DFT results

1. Cr2VO3(OH)3 (P212121): r²SCAN+U+rVV10 largest atom-resolved magnetic moment 2.47 μB, saturation magnetization 0.00 T, lowest energy among non-FM spin configurations, referenced to FM -4 meV per magnetic atom
2. K3NiSiO5 (C2/m): DFT (r2SCAN) (remark: the magnetic order is undecided) largest atom-resolved magnetic moment 0.62 μB, saturation magnetization 0.07 T, lowest energy among non-FM spin configurations, referenced to FM 0.0 meV per magnetic atom
3. CoMnS2 (P-3m1): r²SCAN+rVV10 largest atom-resolved magnetic moment 4.02 μB, saturation magnetization 0.00 T, magnitude of the spin polarisation of the Fermi-level density of states 0.0 %, lowest energy among non-FM spin configurations, referenced to FM -16 meV per magnetic atom
4. LiYb2MgSn2 (P-6m2): DFT (r2SCAN) largest atom-resolved magnetic moment 0.27 μB, saturation magnetization 0.00 T, magnitude of the spin polarisation of the Fermi-level density of states 0.0 %, lowest energy among non-FM spin configurations, referenced to FM -1 meV per magnetic atom
5. CeBC3 (Pbam): DFT (PBE) largest atom-resolved magnetic moment 0.49 μB, saturation magnetization 0.13 T, magnitude of the spin polarisation of the Fermi-level density of states 62 %, lowest energy among non-FM spin configurations, referenced to FM 3 meV per magnetic atom
6. GdMg3 (Fm-3m): r²SCAN+rVV10 largest atom-resolved magnetic moment 7.43 μB, saturation magnetization 0.00 T, magnitude of the spin polarisation of the Fermi-level density of states 0.0 %, lowest energy among non-FM spin configurations, referenced to FM -91 meV per magnetic atom
7. Mn2O3 (Cc): r²SCAN+U largest atom-resolved magnetic moment 3.46 μB, saturation magnetization 1.80 T, lowest energy among non-FM spin configurations, referenced to FM 9.5 meV per magnetic atom; vs measured: Mn2O3 (Pbca): ordered moment 3.1 μB (for Mn, 2 K, neutron powder diffraction)
8. MgCrVO4 (P4122): r²SCAN+U largest atom-resolved magnetic moment 2.42 μB, saturation magnetization 0.16 T, lowest energy among non-FM spin configurations, referenced to FM -33 meV per magnetic atom